Calculated properties

| formula | space group | case | theory | remark | result | observed |
|---|---|---|---|---|---|---|
| monoclinic Au2MgSiS2Se2 | #5 | - | DFT (LDA) | - | computed smallest valence-to-conduction band gap at the same k-point 1.912 eV | - |
| SrYAgSe3 | Cmcm | - | DFT-HSE06 | - | computed smallest valence-to-conduction band gap at the same k-point 2.448 eV | - |
| rhombohedral NiPtZr2Si2 | #160 | - | mBEEF | - | computed smallest valence-to-conduction band gap at the same k-point 1.415 eV | - |
| Sb3AuO6 | P2/m | - | HSEsol | - | computed smallest valence-to-conduction band gap at the same k-point 1.720 eV | - |
| monoclinic C10H6Ga2F4N4 | #12 | - | HSE06+D3 | - | computed smallest valence-to-conduction band gap at the same k-point 4.970 eV | - |
| CsCl-type CsBr | Pm-3m | -1.6% biaxial strain in the (110) plane | EV93 | - | computed smallest valence-to-conduction band gap at the same k-point 5.310 eV | unstrained CsBr (CsCl type, Pm-3m): band gap 7.3 eV (mostly low-temperature values) |
| monoclinic sulfur (S) | #12 | at 2 GPa | DFT (LDA) | - | computed smallest valence-to-conduction band gap at the same k-point 0.966 eV | - |
| rhombohedral In2LaCsCl6 | #146 | - | B3PW91 | - | computed smallest valence-to-conduction band gap at the same k-point 5.104 eV | - |
| orthorhombic GeS | Pnma | +3.6% shear strain between [100] and [010] | PBEsol0 | - | computed smallest valence-to-conduction band gap at the same k-point 2.385 eV | unstrained GeS (Pnma): smallest direct gap 1.6 eV (single crystal, room-temperature absorption) |
| monoclinic C4S6 | #14 | - | CAM-B3LYP | - | computed smallest valence-to-conduction band gap at the same k-point 5.159 eV | - |
| orthorhombic AgCNSe | #58 | +2.4% biaxial strain in the (010) plane, other dimensions held | DFT-HSE06 | - | computed smallest valence-to-conduction band gap at the same k-point 3.049 eV | - |
| GeH4 | P212121 | - | GW (G0W0 from HSE06) | - | computed smallest valence-to-conduction band gap at the same k-point 9.453 eV; median of the energy distribution of optical transitions 12.09 eV | - |
| monoclinic C4H2N2O4 | #14 | - | HSEsol | - | computed smallest valence-to-conduction band gap at the same k-point 3.797 eV | - |
| tetragonal gallium(III) sulfide (Ga2S3) | #109 | -1% uniaxial strain along [001] | PBEsol+D3 | - | computed smallest valence-to-conduction band gap at the same k-point 2.752 eV | unstrained Ga2S3 (Cc): band gap 3.4 eV |
| trigonal Nb6Mg3O11 | #164 | +0.75% biaxial strain in the (10-10) plane | evGW@r2SCAN | - | computed smallest valence-to-conduction band gap at the same k-point 1.892 eV | - |
| monoclinic Bi2Si2O7 | #12 | -0.5% biaxial strain in the (001) plane | GW (G0W0 from HSE06) | - | computed smallest valence-to-conduction band gap at the same k-point 4.298 eV | - |
| monoclinic GeH3BCl5PPb | #11 | at 1 GPa | HSE06+D3(BJ) | - | computed smallest valence-to-conduction band gap at the same k-point 1.883 eV | - |
| rhombohedral Cd2STe | #160 | - | AM05 | doubtful: the gap is so narrow that the bands may be crossed or inverted | computed smallest valence-to-conduction band gap at the same k-point 0.107 eV | - |
| tetragonal Ga2Al3N5 | #119 | - | DFT-HSE06 | - | computed smallest valence-to-conduction band gap at the same k-point 4.258 eV | Al0.6Ga0.4N (alloy, wurtzite, P63mc): band gap 4.72 eV (film, 295 K, optical transmission) |
| cubic SbGaO3 | #221 | - | DFT-HSE06 | - | computed smallest valence-to-conduction band gap at the same k-point 2.011 eV | - |
| kesterite-type SnHgCu2S4 | - | - | DFT-HSE06 | - | computed smallest valence-to-conduction band gap at the same k-point 0.695 eV | SnHgCu2S4 (I-42m): band gap 0.9 eV (powder, diffuse reflectance) |
| tetragonal WHg3N4 | #121 | +2% uniaxial strain along [001] | DFT-HSE06 | - | computed smallest valence-to-conduction band gap at the same k-point 1.528 eV | - |
| orthorhombic cesium lead iodide dibromide (CsPbIBr2) | #36 | - | DFT-HSE06 | - | computed smallest valence-to-conduction band gap at the same k-point 3.666 eV | - |
| tetradymite-type Bi2Te2Se | - | -0.75% uniaxial strain along [1-100] | HSE06+D3 | - | computed smallest valence-to-conduction band gap at the same k-point 0.664 eV; strain-induced change in total energy 0.327 meV per atom; stress along the uniaxial loading direction (positive for tension) -0.413 GPa | Bi2Te2Se (R-3m): band gap 0.3 eV (n-type) |
| monoclinic Ga6PAs5 | #5 | +3% uniaxial strain along [100], other dimensions held | GW (G0W0 from PBEsol) | - | computed smallest valence-to-conduction band gap at the same k-point 1.050 eV | - |
| hexagonal nitrogen (N) | #194 | +1% biaxial strain in the (0001) plane | DD-r2SCANH | - | computed smallest valence-to-conduction band gap at the same k-point 14.67 eV | N2 (Pa-3): optical gap 8.5 eV (film, 6 K, VUV absorption) |
| rhombohedral carbonyl sulfide (COS) | #160 | +2% biaxial strain in the (10-10) plane | HSE06+D3 | - | computed smallest valence-to-conduction band gap at the same k-point 6.420 eV | - |
| B1 aluminum nitride | - | -1.5% uniaxial strain along [001] | r2SCANh | - | computed smallest valence-to-conduction band gap at the same k-point 7.459 eV | AlN (F-43m): smallest direct gap 5.93 eV (film, spectroscopic ellipsometry) |
| monoclinic C2N4O4Se3 | #15 | on the lattice of C2N4O4S3 | GW (G0W0 from r2SCAN) | - | computed smallest valence-to-conduction band gap at the same k-point 2.622 eV | - |
| Rb2KAg3Sb2 | R-3m | - | GW (G0W0 from r2SCAN) | - | computed smallest valence-to-conduction band gap at the same k-point 2.022 eV | - |
| Li2CsAsI6 | R-3 | - | PBE0 | - | computed smallest valence-to-conduction band gap at the same k-point 4.155 eV | - |
| Ba2AgCuTe2F2 | P-4m2 | - | DFT-PBEsol | - | computed smallest valence-to-conduction band gap at the same k-point 1.306 eV | - |